Ge2Te5 (C2/m) by r²SCANh => cell volume per atom 33.4 A^3/atom
AuBa2 (Fm-3m) by OFR2 => cell volume per atom 39.7 A^3/atom
Cu5In (C2/m) by PET-OMat-S (machine-learned potential) => cell volume per atom 13.5 A^3/atom
Ag2GeHgSe3Te (Cm), under an applied pressure of 1 GPa by DFT-HSE06 => cell volume per atom 27.4 A^3/atom
BiTaS4 (I41/a) by DFT-PBEsol => cell volume per atom 23.2 A^3/atom
GeSi2Sn (Cm), ε_[010] = -1%, uniaxial by GFN1-xTB (tight binding) => cell volume per atom 24.2 A^3/atom
Cu2InAlSeS3 (P1) by HISS => cell volume per atom 20.6 A^3/atom
AuF4Rb (Immm) by WC => cell volume per atom 16.9 A^3/atom [observed: AuF4Rb (I4/mcm): volume 18.86 Å³/atom (diffraction)]
Ba3Ti2Te6 (I4/mmm) by DFT-PBEsol => cell volume per atom 34.6 A^3/atom
Ti4AuIn3 (P4/mmm) by DFT-r2SCAN => cell volume per atom 18.4 A^3/atom
Al4Cu2Pt (Cmmm) by PET-OMAD-S (machine-learned potential) => cell volume per atom 14.5 A^3/atom
InMg8 (I4/mmm) by mBEEF => cell volume per atom 22.4 A^3/atom
Cl6Mo (P-31m), under an applied pressure of 1 GPa by PET-OMAD-S+D3(BJ) (machine-learned potential) => cell volume per atom 21.5 A^3/atom
half-Heusler CoMnTe by DFT-PBEsol => cell volume per atom 16.0 A^3/atom
H4InS4Tl3 (P1) by HSE06+D3(BJ) => cell volume per atom 22.0 A^3/atom
As5BGa3In (R3m) by HSE03 => cell volume per atom 22.2 A^3/atom